HfPt$_2$S$_2$Se$_4$ in Cm / PET-OMAD-S+D3(BJ) (machine-learned potential) (remark: doubtful: it relaxed to a cell whose proportions differ from the given one's by over 8%; without LO-TO splitting) / highest optical phonon frequency at Γ 350 cm-1
SiSn in P6$_3$mc, biaxial ε$_∥$ = -1%, (0001) plane / LDA (remark: without LO-TO splitting) / highest optical phonon frequency at Γ 365 cm-1
Ga$_2$In$_5$As$_2$Sb$_5$ in R3m / r2SCAN (remark: without LO-TO splitting) / highest optical phonon frequency at Γ 241 cm-1
La$_2$SeF$_2$Cl$_2$ in R$\bar{3}$m, -2.4% [1$\bar{1}$00] uniaxial strain / HSE06+D3(BJ) (remark: without LO-TO splitting) / highest optical phonon frequency at Γ 353 cm-1
KInO$_2$ in R$\bar{3}$m / r2SCAN (remark: without LO-TO splitting) / highest optical phonon frequency at Γ 488 cm-1
K$_2$Pt$_3$Se$_4$ in Fmmm / PBEsol (remark: without LO-TO splitting) / highest optical phonon frequency at Γ 238 cm-1
B3 ZnO, shear strain of +3.38% between the [001] and [110] directions / PBEsol (remark: without LO-TO splitting) / highest optical phonon frequency at Γ 387 cm-1; vs measured: ZnO (P63mc): highest zone-centre phonon = 552 cm⁻¹ (the silent B1 mode, at 10 K, by inelastic neutron scattering, on a single crystal)
Hf$_2$Mo$_3$Pt in R$\bar{3}$m / r2SCAN (remark: without LO-TO splitting) / highest optical phonon frequency at Γ 294 cm-1
TiAgAl5 in P4/mmm / PBEsol (remark: without LO-TO splitting) / highest optical phonon frequency at Γ 329 cm-1
Li$_2$CdSiSe$_2$STe in Cm, biaxial ε$_∥$ = +2.4%, (001) plane / r2SCAN (remark: without LO-TO splitting) / highest optical phonon frequency at Γ 480 cm-1
CaSn$_3$Se$_4$ in Cmmm / PET-OMat-S (machine-learned potential) (remark: without LO-TO splitting) / highest optical phonon frequency at Γ 180 cm-1
MgPtCuPb in F$\bar{4}$3m / PBEsol+SOC (remark: without LO-TO splitting) / highest optical phonon frequency at Γ 223 cm-1
Ga$_2$In$_2$TeS$_3$Se$_2$ in P1 / PBEsol (remark: without LO-TO splitting) / highest optical phonon frequency at Γ 371 cm-1
ScI3 in R-3 / LDA (remark: without LO-TO splitting) / highest optical phonon frequency at Γ 264 cm-1
Al$_3$As$_2$Sb in P3m1 / r2SCAN (remark: without LO-TO splitting) / highest optical phonon frequency at Γ 376 cm-1
Zn$_4$S$_2$SeTe in Pm, +0.8% [100] uniaxial strain / PBEsol (remark: without LO-TO splitting) / highest optical phonon frequency at Γ 310 cm-1